{"formula": "Cu2HgGeSeS3", "sg": "#8", "xc": "r2SCAN+rVV10", "magnetic moment per atom [Bohr magnetons per atom]": 0.0}
{"formula": "Hg2TaNbO6", "sg": "#143", "xc": "HSE06", "atomic volume [Å3/atom]": 18}
{"formula": "silicon monoselenide", "sg": "#36", "xc": "DD-RSH-CAM with spin-orbit coupling", "theoretical DD-RSH-CAM Eg(min. direct) − Eg(fundamental) [eV]": 0.13}
{"formula": "VRuIr6", "sg": "Fm-3m", "xc": "r2SCAN", "enthalpy of formation [eV/atom]": -0.3}
{"formula": "Pt2HfAl", "sg": "#194", "case": "spin-orbit: if heavy", "xc": "Ziman's formula (on r2SCAN's electron-phonon coupling, with PBEsol's spin-orbit correction)", "phonon-limited TCR at 300 K (r2SCAN, including any SOC correction) [% per K]": 0.364}
{"formula": "Rb3KTe4", "sg": "Pbam", "xc": "HSE06", "theoretical minimum direct band gap [eV]": 1.00, "bandgap calculated with spin–orbit coupling (SOC) [eV]": 0.86}
{"formula": "NbMo", "sg": "Pm-3m", "xc": "r2SCAN", "root-mean-square Fermi speed ⟨v_F²⟩^(1/2) [10⁵ m/s]": 9.02, "a-axis plasma frequency [eV]": 8.41, "ħω_p,b [eV]": 8.41, "ħω_p,c [eV]": 8.41}
{"formula": "Ti2NbO3", "sg": "#189", "xc": "r2SCAN+U", "modulus of rigidity (G) [GPa]": 117, "modulus of elasticity in tension [GPa]": 293}
{"formula": "TiSnGe2Se6", "sg": "#146", "xc": "r2SCAN+rVV10", "E_exfol [meV/Å^2]": 18.0}
{"formula": "Li2Ge3B12", "sg": "#131", "xc": "r2SCAN", "atomic volume [Å3/atom]": 10}
{"formula": "Sc5S4Cl2", "sg": "P-3m1", "case": "spin-orbit: if heavy", "xc": "anisotropic Eliashberg theory in r2SCAN", "r2SCAN superconducting critical temperature from the anisotropic Eliashberg equations with any spin–orbit coupling (SOC) correction applied [K]": 10.0}
{"formula": "Na4CaFe3(PO4)4", "sg": "#2", "xc": "HSE06, on the structure from r2SCAN+U, of the electrons alone, at long wavelengths", "RI": 1.664, "linear birefringence": 0.023}
{"formula": "Ni3Ga2SbO8", "sg": "#166", "xc": "r2SCAN", "enthalpy of formation [eV/atom]": -1.5}
{"formula": "MgAlF5", "sg": "C2/c", "xc": "DD-r2SCANH", "theoretical electronic band gap [eV]": 13.7}
{"formula": "MgAl2SiN4", "sg": "#4", "xc": "r2SCAN", "high-frequency dielectric constant ε∞ (r2SCAN)": 4.17}
{"formula": "Sr2Ni5Ge3(10-17) slab", "sg": "#166", "case": "without spin polarization", "xc": "r2SCAN", "workfunction [eV]": 3.7}
{"formula": "MgAl2GeN4", "sg": "Pmn21", "xc": "r2SCAN", "dh [pC/N]": 0.5, "minimum principal piezoelectric strain coefficient for a field along the polar axis [pC/N]": -2.6, "largest shear piezoelectric strain constant [pC/N]": 6.5, "largest squared coupling factor of the thickness-shear mode [%]": 6.4}
{"formula": "LiCuSn2Te2Se", "sg": "#160", "xc": "HSE06", "magnetic moment per atom [Bohr magnetons per atom]": 0.0}
{"formula": "MgCdZn2P4", "sg": "#4", "xc": "HSE06, on the structure from r2SCAN, of the electrons alone, at long wavelengths", "HSE06-calculated refractive-index anisotropy Δn": 0.231, "n_HSE06": 3.378}
{"formula": "TaV3O8", "sg": "#71", "xc": "r2SCAN+U", "largest atomic magnetic moment [μB]": 1.43, "saturation magnetization [T]": 0.37, "energy of the lowest non-ferromagnetic order relative to the ferromagnetic state [meV per magnetic atom]": 8}
{"formula": "hafnium carbodiimide", "sg": "#70", "xc": "r2SCAN", "high-frequency dielectric constant ε∞ (r2SCAN)": 5.44}
{"formula": "Li6B7C5", "sg": "#189", "xc": "PBEsol", "atomic volume [Å3/atom]": 8}
{"formula": "Sr2AgInP2H2", "sg": "#49", "xc": "HSE06", "theoretical minimum direct band gap [eV]": 1.91}
{"formula": "TlPt3O6", "sg": "#65", "case": "spin-orbit: if heavy", "xc": "Ziman's formula (on r2SCAN's electron-phonon coupling, with PBEsol's spin-orbit correction)", "phonon-limited TCR at 300 K (r2SCAN, including any SOC correction) [% per K]": 0.371}
{"formula": "AlB2-type MgB2", "sg": "P6/mmm", "xc": "r2SCAN", "electrical resistivity due to phonon scattering at 300 K in the direction of highest conductivity, calculated with r²SCAN [micro-ohm cm]": 6.28, "ρ_max/ρ_min over crystal directions in r2SCAN": 1.04, "phonon contribution to the resistivity at 77 K (Ziman formula, r2SCAN meta-GGA) [micro-ohm cm]": 0.08, "r2SCAN relative temperature coefficient of the electron-phonon resistivity, d(ln ρ)/dT, at 300 K [% per K]": 0.644, "Drude relaxation time at 300 K (r2SCAN) [fs]": 15.1, "Drude plasma frequency calculated with r2SCAN [eV]": 7.10, "lab value": "plasma energy = 6.3 eV (in the basal plane, 295 K, ellipsometry and reflectivity)"}
{"formula": "K3C4S", "sg": "#166", "xc": "r2SCAN+rVV10, from the optical spectrum", "plasma frequency of the conduction electrons [eV]": 2.49}
{"formula": "Ca4MgNi", "sg": "#216", "xc": "r2SCAN", "modulus of rigidity (G) [GPa]": 12, "modulus of elasticity in tension [GPa]": 32}
{"formula": "LiGaTi2O6", "sg": "#8", "xc": "r2SCAN", "remark": "without LO-TO splitting", "maximum zone-center phonon frequency (no LO-TO splitting) [cm-1]": 815}
{"formula": "titanium orthosilicate", "sg": "#36", "xc": "HSE06", "theoretical minimum direct band gap [eV]": 3.78}
{"formula": "Ta5IrSi2", "sg": "#140", "xc": "r2SCAN", "atomic volume [Å3/atom]": 16}
{"formula": "ZnNi2SeO6", "sg": "#148", "xc": "r2SCAN+U", "compression modulus [GPa]": 139}
{"formula": "CaYO2F", "sg": "#160", "xc": "r2SCAN", "atomic volume [Å3/atom]": 15}